First-principles data

intermetallic Nd6Zn5 (I4/mmm) by DFT (PBEsol) → volume 25 Å³/atom
intermetallic BaAgIn2Sn (I4mm) by DFT (r2SCAN) → volume 28 Å³/atom
ordered Mg0.75Hg0.25Te (P-43m) by HSEsol → volume 33 Å³/atom
8H hexagonal barium manganite by r2SCAN+U → volume 13 Å³/atom; vs experiment: volume 13.03 Å³/atom (diffraction)
intermetallic Sc4PtCd (F-43m) by DFT (r2SCAN) → volume 22 Å³/atom
HfFeGe (P-62m) by DFT (r2SCAN) → volume 16 Å³/atom
CdAlSbTe (Pca21) by hybrid DFT (HSE06) → volume 32 Å³/atom
LaCuSi (P63/mmc) by DFT (PBEsol) → volume 21 Å³/atom; vs experiment: volume 21.41 Å³/atom (diffraction)
silver bismuth telluride Ag3BiTe4 (C2/m) by r2SCAN+rVV10 → volume 27 Å³/atom
Bi2Ge3O9 (P6_3/m) by HSE06+D3 → volume 15 Å³/atom; vs experiment: volume 14.86 Å³/atom (diffraction)
B2 RhSc by DFT (r2SCAN) → volume 17 Å³/atom; vs experiment: volume 16.45 Å³/atom (diffraction)
Na3BiO(OH)4·2H2O (P-1) by r2SCAN+rVV10 → volume 9 Å³/atom; vs experiment: volume 10.13 Å³/atom (diffraction)
strontium tin arsenide Sr5Sn2As6 (Pbam) by r2SCAN+rVV10 → volume 29 Å³/atom; vs experiment: volume 28.80 Å³/atom (150 K, diffraction)
ordered Mg0.5Cd0.5SiP2 (I-4) by DFT (r2SCAN) → volume 21 Å³/atom
CuNi4S8 (F-43m) by DFT (r2SCAN) → volume 16 Å³/atom
intermetallic MnCoAl5 (Cmcm) by DFT (r2SCAN) → volume 14 Å³/atom
Mg2Zn3TeS4 (I-4m2) by hybrid DFT (HSE06) → volume 23 Å³/atom
Li5Sr2Al5 (Pmmm) by r2SCAN+rVV10 → volume 21 Å³/atom
intermetallic Nb2Fe3Ga (P6_3/mmc) by DFT (r2SCAN) → volume 14 Å³/atom
SrSi2O5 (Cmce) by DFT (r2SCAN) → volume 10 Å³/atom
Y3Ru2Ga9 (Immm) by DFT (r2SCAN) → volume 18 Å³/atom
Sb4Te3 (R-3m) by DFT-LDA → volume 30 Å³/atom; vs experiment: volume 31.50 Å³/atom (293 K, diffraction)
Ba3Ir (Pnma) by DFT (r2SCAN) → volume 42 Å³/atom
scandium titanium oxide Sc2TiO5 (Cmcm) by hybrid DFT (HSE06) → volume 12 Å³/atom